First-principles data

Compound & Space group & System & measured & Method & Result \\
\hline
TbNbSi & P4/nmm & - & - & PET-OMat-S (machine-learned potential) & lowest zone-center optical phonon frequency (negative if imaginary) 93.56 cm-1 \\
BiLaO₂Se & #107 & on the lattice of LaBiO2Te & - & r²SCAN & lowest zone-center optical phonon frequency (negative if imaginary) 42.75 cm-1 \\
ReO3-type CaF₆Hf & - & - & - & r²SCAN & lowest zone-center optical phonon frequency (negative if imaginary) 18.50 cm-1; mean electronic dielectric constant ε∞ 1.875; zero-frequency electronic refractive index (directional average) 1.369; birefringence (ne − no) 0.000 \\
AgNiScSn & #216 & - & - & PET-OMat-S (machine-learned potential) & lowest zone-center optical phonon frequency (negative if imaginary) 87.20 cm-1 \\
SiGe & Fmmm & - & - & r²SCAN & lowest zone-center optical phonon frequency (negative if imaginary) 115.0 cm-1 \\
ordered Sn₀.₅Ge₂.₅C & #160 & -1.5% biaxial strain in the (0001) plane & - & PET-OMAD-S (machine-learned potential) & lowest zone-center optical phonon frequency (negative if imaginary) 43.54 cm-1 \\
Ag5Cu3 & P4/mmm & -0.75% uniaxial strain along [110] & - & r²SCAN & lowest zone-center optical phonon frequency (negative if imaginary) 48.52 cm-1 \\
Zn4SSeTe2 & Cm & +1.5% uniaxial strain along [010] & - & Stillinger-Weber (force field) & lowest zone-center optical phonon frequency (negative if imaginary) 79.16 cm-1 \\
HfS₃Se₅Sn₃ & #156 & +1% uniaxial strain along [11-20] & - & SevenNet-0+D3(BJ) (machine-learned potential) & lowest zone-center optical phonon frequency (negative if imaginary) 12.43 cm-1 \\
BaGeMn & #129 & at 2 GPa & - & PBEsol & lowest zone-center optical phonon frequency (negative if imaginary) 63.12 cm-1 \\
3R-MoSe₂ & - & - & MoSe2 (P63/mmc): thermal conductivity 35 W/(m K) (in the basal plane, 295 K, time-domain thermoreflectance), thermal conductivity 2.5 W/(m K) (along c, 295 K, time-domain thermoreflectance) & r2SCAN+D3(BJ) & lowest zone-center optical phonon frequency (negative if imaginary) 170.8 cm-1; average κL at room temperature 34.05 W m-1 K-1; lattice contribution to the thermal conductivity normal to the c axis at room temperature 49.35 W m-1 K-1; c-axis lattice thermal conductivity at room temperature 3.455 W m-1 K-1; orientation-averaged phonon thermal conductivity at room temperature for isotopically pure material 37.25 W m-1 K-1 \\
AsBeK & #187 & - & - & r²SCAN & lowest zone-center optical phonon frequency (negative if imaginary) 109.6 cm-1; average κL at room temperature 13.34 W m-1 K-1; lattice contribution to the thermal conductivity normal to the c axis at room temperature 17.95 W m-1 K-1; c-axis lattice thermal conductivity at room temperature 4.138 W m-1 K-1; orientation-averaged phonon thermal conductivity at room temperature for isotopically pure material 13.64 W m-1 K-1 \\